r²SCANh predicts that Na2Ga2GeS6 (#43) has an a of 12.573 Å, a lattice constant b of 22.635 Å and a unit cell dimension c of 7.323 Å. As measured, it has a = 12.405, b = 22.73, c = 7.274 Å (293 K, diffraction, on the paper's own axes).

PBEsol predicts that tungsten tetraboride (#194) has an a of 2.936 Å and a unit cell dimension c of 10.952 Å.

PBEsol gives cesium arsenide (#185) a formation energy from the elements of -0.30 eV per atom.

PBE gives nantokite (copper(I) chloride) a volume of 20.0 Å³/atom. When it is measured, the volume is 19.90 Å³/atom (diffraction).